{"formula": "CuP2BiSe6", "sg": "R-3", "case": "sheet, 2 layers", "xc": "HSEsol", "calculated smallest direct gap [eV]": 2.439, "experiment": "bulk CuP2BiSe6 (P-31c): band gap = 1.2 eV (powder, 295 K, diffuse reflectance)"}